Calculated properties

CoWAs<sub>2</sub> in P6<sub>3</sub>/mmc / r²SCAN-L / heat of formation: -0.1 eV/atom
InSe in I4/mmm, -0.5% biaxial strain in the (001) plane / DFT (r2SCAN) / mean atomic volume: 25 A^3/atom
B<sub>5</sub>PAs<sub>4</sub> in R3m / evGW0@PBEsol / theoretical E<sub>g</sub> (direct): 3.341 eV
C14H8Se2 in P21/c, on the lattice of C14H8S2 / PET-OMAD-S+D3(BJ) (machine-learned potential) / bulk elastic modulus: 19 GPa
Sr4Ni3PdIn4 in Pm, +1% biaxial strain in the (010) plane / DFT (r2SCAN) / length of lattice vector a: 7.602 Å / cell parameter along the b axis: 4.458 Å / lattice parameter c: 8.463 Å / ρ: 6.323 g/cm^3 / mean distance to the closest neighbouring atom: 2.873 Å / d<sub>min</sub>(In–first shell): 2.711 Å
gallium vanadate in I4<sub>1</sub>/a / DFT (PBEsol) / heat of formation: -2.1 eV/atom
YScTe<sub>4</sub> in C2/c / DFT (r2SCAN) / mean atomic volume: 30 A^3/atom
silicon diselenide in P-3m1, (0001)-plane biaxial strain: +0.75% / rVV10 / harmonic mean of the directional hole effective masses: 0.395 m₀ / ΔE vs. the undeformed cell: 1.227 meV atom⁻¹ / direction-averaged in-plane stress σ<sub>ip</sub> (positive for tension): 1.202 GPa
HfIr in P4/mmm / hybrid DFT (HSE06) / mean atomic volume: 17 A^3/atom
Bi<sub>3</sub>SbSeTe<sub>5</sub> in Pm, (001)-plane biaxial strain: -0.5% / r²SCAN+D3(BJ) / theoretical energy band gap: 0.5 eV
C<sub>4</sub>H<sub>10</sub>N<sub>2</sub>O<sub>4</sub> in P2<sub>1</sub>2<sub>1</sub>2<sub>1</sub>, (001)-plane biaxial strain: -1% / r²SCAN+D3(BJ)-ATM / theoretical E<sub>g</sub> (direct): 5.389 eV; vs expt.: unstrained C4H10N2O4 (P212121): optical gap 5.1 eV (single crystal, UV-vis absorbance and diffuse reflectance edge)
Rb<sub>2</sub>InGaAs<sub>2</sub>O in Cm / DFT (PBEsol) / conduction-band effective mass: 0.14 m₀
HfPdNiAl in F-43m / SevenNet-0 (machine-learned potential) / min. optical phonon freq. at Γ (imag. as negative): 56.53 cm-1
Sr2CaMgCu4Sb4 in C2/m / DFT (PBEsol) / N(E) within ~0.4 eV of E<sub>F</sub>: 0.116 states/eV per atom
NaAcPb2S4 in Cccm / DFT (r2SCAN) / heat of formation: -1.4 eV/atom
xenon in P6<sub>3</sub>/mmc / HSE06+D3 / ρ: 3.029 g/cm^3 / mean distance to the closest neighbouring atom: 4.666 Å / length of lattice vector a: 4.672 Å / lattice parameter c: 7.614 Å / minimum pair distance r<sub>min</sub> around Xe sites: 4.666 Å; vs expt.: Xe (P63/mmc): a = 4.34 Å (film, 26 K); Xe (fcc, Fm-3m): density 3.78 g/cm³ (4 K)
RuNiCu in Imm2 / PET-MAD-S 1.6 (machine-learned potential) / mean atomic volume: 12 A^3/atom
W<sub>4</sub>S<sub>2</sub>Te<sub>3</sub>Se<sub>3</sub> in Pm / rVV10 / theoretical energy band gap: 0.7 eV
PtAgCu<sub>2</sub> in Pmm2 / EAM (force field) / bulk elastic modulus: 144 GPa
Ga<sub>4</sub>Al<sub>2</sub>AsSb<sub>5</sub> in C2, (001) plane strained biaxially by +1%, remaining dimensions unchanged / hybrid DFT (HSE06) / theoretical energy band gap: 1.0 eV
dicobalt carbide in Pnnm / r²SCAN-L / theoretical energy band gap: 0.0 eV
RbAu<sub>2</sub>As in Cmcm / M06-HF / theoretical energy band gap: 5.7 eV
Pt<sub>3</sub>RhCo<sub>6</sub> in P3m1 / MACE-MPA-0 (machine-learned potential) (remark: without LO-TO splitting) / highest-frequency Γ mode without LO–TO splitting: 262 cm-1
Ir<sub>2</sub>B<sub>3</sub> in P6<sub>3</sub>/mmc / hybrid DFT (HSE06) / theoretical energy band gap: 0.0 eV